InBiO2S [#99] was studied in DFT-HSE06 (remark: doubtful: it includes the strain energy of another functional's geometry), where its formation energy equals -1.12 eV per atom. Within MACE-MPA-0+D3(BJ) (machine-learned potential), HgCdBe2Se4 [#82] is found to have an elastic stiffness c44 of 37.34 GPa, a ν_VRH of 0.321, an aggregate compressional wave velocity V_P of 4.030 km s⁻¹, a transverse sound velocity v_t of the polycrystalline aggregate of 2.070 km s⁻¹ and a Debye characteristic temperature from elastic data of 246.4 K. Within r²SCAN-L, Nb3Ti [#225] is found to have a calculated electronic band gap of 0.00 eV. Within DFT-r2SCAN, Zn2Zr7HfMg2 [#107] (+3% axial strain in the [001] direction) is found to have a wavenumber of the lowest-lying optical phonon at the Brillouin zone centre (negative if imaginary) of 73.41 cm⁻¹. Cd4SSe2Te [#156] was studied in DFT-PBEsol, where its formation energy equals -0.52 eV per atom. Within DFT-PBEsol, Bi3Au4Sr4Sb [#215] (remark: doubtful) is found to have a density of electronic states g(E) within roughly 0.4 eV on either side of the Fermi level of 0.140 states/eV per atom. Within DFT (LDA), CdI2-type VI2 is found to have a wavenumber of the lowest-lying optical phonon at the Brillouin zone centre (negative if imaginary) of 96.95 cm⁻¹. HfTiSe2Te2 [P-3m1] was studied in rVV10 (remark: without LO-TO splitting), where its highest phonon wavenumber at q = 0 (without LO–TO splitting) equals 253 cm⁻¹. ZrSn2S3Se3 [P3m1] (+0.5% biaxial strain in the (0001) plane) was studied in PET-OMat-S+D3(BJ) (machine-learned potential), where its strain energy equals 0.500 meV/atom and its average in-plane stress (tensile positive) equals 0.656 GPa. AcZn2VN4 [I-42m] (+2% uniaxial strain along [001], other dimensions held) was studied in DFT-HSE06, where its calculated E_g (direct) equals 2.763 eV. Within DFT-r2SCAN, HfSiO4 [I41/amd] (-2% biaxial strain in the (110) plane) is found to have a volume per atom of 10.6 Å^3/atom. In the lab, unstrained HfSiO4 (I41/amd) shows a volume of 10.73 Å³/atom (diffraction). Within AM05, In4SbPBi2 [#82] is found to have a formation energy of -0.03 eV per atom.